Computed values

According to PBEsol, Mg<sub>2</sub>CaSb<sub>2</sub> (P-3m1, trigonal) (+1.5% biaxial strain in (0001), no Poisson relaxation) (remark: doubtful) has a mean electronic relative permittivity of 10.80 and a long-wavelength refractive index (mean over directions) of 3.286.
At the PBE level, GeSnO<sub>4</sub> (Cmmm, orthorhombic) (remark: doubtful) shows a mean electronic relative permittivity of 4.869 and a long-wavelength refractive index (mean over directions) of 2.207.
According to RPBE, GaN (P63/mmc) (remark: doubtful) has a mean electronic relative permittivity of 9.705. In the lab, GaN (wurtzite, P63mc) shows an electronic permittivity of 5.35 (high-frequency).
At the PBE level, ZrHfS<sub>4</sub> (P2<sub>1</sub>/m, monoclinic) (remark: doubtful) shows a mean electronic relative permittivity of 10.29 and a long-wavelength refractive index (mean over directions) of 3.208.
At the PBE+D3(BJ) level, Al2AsP (P-4m2) (-1.5% uniaxial strain along [110]) shows a mean electronic relative permittivity of 8.821.
At the r2SCAN level, willemite-II silicon nitride shows a mean electronic relative permittivity of 4.414. As measured, Si3N4 (phase not stated) has an electronic permittivity of 4.
According to PBEsol, InScN<sub>2</sub> (P4/mmm, tetragonal) (remark: doubtful) has a mean electronic relative permittivity of 10.87 and a long-wavelength refractive index (mean over directions) of 3.298.
At the PBE level, Cd<sub>4</sub>S<sub>3</sub>Se (R3m, rhombohedral) (remark: doubtful) shows a mean electronic relative permittivity of 6.813 and a long-wavelength refractive index (mean over directions) of 2.610. In experiments on CdSe0.25S0.75 (alloy, P63mc), the refractive index is 2.32 (film, transmission).
According to PBEsol, Al<sub>3</sub>As<sub>2</sub>Sb (I-4m2, tetragonal) (biaxial ε<sub>∥</sub> = -1%, (001) plane) (remark: doubtful) has a mean electronic relative permittivity of 10.86 and a long-wavelength refractive index (mean over directions) of 3.295.
At the PBEsol level, Ti<sub>2</sub>SrPbO<sub>6</sub> (Fm-3m, cubic) shows a mean electronic relative permittivity of 7.492, a long-wavelength refractive index (mean over directions) of 2.737 and a birefringence (extraordinary less ordinary index) of 0.000. When Pb0.5Sr0.5TiO3 (alloy) is measured, the refractive index is 2.27 (film, at 532 nm).
According to PBEsol, AgNaFBr (R3m, rhombohedral) (remark: doubtful) has a mean electronic relative permittivity of 3.759 and a long-wavelength refractive index (mean over directions) of 1.939.
According to PBEsol, InAl4Sb5 (R3m) (remark: doubtful) has a mean electronic relative permittivity of 13.33 and a long-wavelength refractive index (mean over directions) of 3.651.
According to r2SCAN, K4CdP2 (R-3m) (+1.6% uniaxial strain along [11-20]) (remark: doubtful) has a mean electronic relative permittivity of 4.461 and a long-wavelength refractive index (mean over directions) of 2.112.
According to r2SCAN, marcasite-type OsP2 (Pnnm) (+0.8% uniaxial strain along [010]) (remark: doubtful) has a mean electronic relative permittivity of 16.15 and a long-wavelength refractive index (mean over directions) of 4.019.
At the LDA level, rock salt lithium chloride shows a mean electronic relative permittivity of 3.187, a long-wavelength refractive index (mean over directions) of 1.785 and a birefringence (extraordinary less ordinary index) of 0.000. Measurements on LiCl (Fm-3m) find an electronic permittivity of 2.75 (NaCl structure, 290 K) and a refractive index of 1.662 (NaCl type, at 589 nm, 291 K).
At the PBE level, ZnCa<sub>2</sub>N<sub>2</sub> (I4/mmm, tetragonal) (ε = +2.4% along [110], all other strain components zero) (remark: doubtful) shows a mean electronic relative permittivity of 6.276 and a long-wavelength refractive index (mean over directions) of 2.505.
According to r²SCAN+D3(BJ), ferroelectric LN has a mean electronic relative permittivity of 4.902, a long-wavelength refractive index (mean over directions) of 2.214 and a birefringence (extraordinary less ordinary index) of -0.057. Experimentally, it has an electronic permittivity of 4.5 (single crystal, at 1060 nm, square of refractive index at 1.06 um), a refractive index of 2.286 (single crystal, n0) and a size of the birefringence of 0.09 (single crystal, at 589 nm).
According to PBE, wurtzite aluminum antimonide (+4.5% shear deformation between [11-20] and [0001]) (remark: doubtful) has a mean electronic relative permittivity of 11.88. Measurements on unstrained AlSb (F-43m) find an electronic permittivity of 10.2 (optical dielectric constant).
At the PBE level, cubic potassium tantalum oxide (biaxial ε<sub>∥</sub> = +1.6%, (001) plane) shows a mean electronic relative permittivity of 5.419, a long-wavelength refractive index (mean over directions) of 2.328 and a birefringence (extraordinary less ordinary index) of -0.015. Experiment gives unstrained KTaO3 (Pm-3m) an electronic permittivity of 4.592 and a refractive index of 2.216 (single crystal).
According to LDA, rock-salt NaCl (Fm-3m) has a mean electronic relative permittivity of 2.676, a long-wavelength refractive index (mean over directions) of 1.636 and a birefringence (extraordinary less ordinary index) of 0.000. In the lab, it shows an electronic permittivity of 2.25 (NaCl structure, square of refractive index) and a refractive index of 1.54 (visible).
At the PBE level, cubic aluminum nitride (F-43m, cubic) shows a mean electronic relative permittivity of 4.634. As measured, AlN (F-43m) has an electronic permittivity of 4.2 (zinc blende).
At the PBEsol level, HfNiSi (F-43m) (-1.5% biaxial strain in the (001) plane) (remark: doubtful) shows a mean electronic relative permittivity of 19.62 and a long-wavelength refractive index (mean over directions) of 4.430.
According to PBEsol, CsCl (F-43m) has a mean electronic relative permittivity of 2.025. When CsCl (Pm-3m) is measured, the electronic permittivity is 2.6.
At the PBEsol level, Al<sub>4</sub>PAs<sub>3</sub> (Pmm2, orthorhombic) (biaxial ε<sub>∥</sub> = +2%, (001) plane) (remark: doubtful) shows a mean electronic relative permittivity of 9.361 and a long-wavelength refractive index (mean over directions) of 3.060.
According to LDA, GeSiO<sub>4</sub> (Cmmm, orthorhombic) (biaxial ε<sub>∥</sub> = +2%, (001) plane) has a mean electronic relative permittivity of 3.953 and a long-wavelength refractive index (mean over directions) of 1.988.
According to PBEsol, K₄ZnP₂ (No. 166) (+1% biaxial strain in the (0001) plane, other dimensions held) (remark: doubtful) has a mean electronic relative permittivity of 4.742 and a long-wavelength refractive index (mean over directions) of 2.178.
According to PBEsol, B2 potassium bromide has a mean electronic relative permittivity of 2.987, a long-wavelength refractive index (mean over directions) of 1.728 and a birefringence (extraordinary less ordinary index) of 0.000. Experiment gives KBr (Fm-3m) a refractive index of 1.537 (extrapolated to infinite wavelength). Experiment gives KBr (NaCl type, Fm-3m) an electronic permittivity of 2.33.
At the PBE level, WTeO<sub>6</sub> (R-3, rhombohedral) (biaxial ε<sub>∥</sub> = +3%, (0001) plane) shows a mean electronic relative permittivity of 5.963 and a long-wavelength refractive index (mean over directions) of 2.442.
According to LDA, HfSnO<sub>4</sub> (Cmmm, orthorhombic) has a mean electronic relative permittivity of 4.513 and a long-wavelength refractive index (mean over directions) of 2.124.
At the PBEsol level, hafnium orthosilicate (F-43m, cubic) shows a mean electronic relative permittivity of 2.236, a long-wavelength refractive index (mean over directions) of 1.495 and a birefringence (extraordinary less ordinary index) of 0.000. In experiments on HfSiO4 (phase not stated), the electronic permittivity is 3.8.
According to PBE, chalcopyrite magnesium silicon phosphide (I-42d, tetragonal) (biaxial ε<sub>∥</sub> = +3%, (001) plane) (remark: doubtful) has a mean electronic relative permittivity of 8.803 and a long-wavelength refractive index (mean over directions) of 2.967. Experimentally, unstrained MgSiP2 (I-42d) has an electronic permittivity of 7.622 (single crystal, along c, ellipsometry).
At the PBE level, cadmium gallium telluride (I-4, tetragonal) (same cell size and shape as CdIn<sub>2</sub>Te<sub>4</sub>) (remark: doubtful) shows a mean electronic relative permittivity of 9.830 and a long-wavelength refractive index (mean over directions) of 3.135. As measured, unstrained CdGa2Te4 (I-4) has a refractive index of 3 (spectroscopic ellipsometry).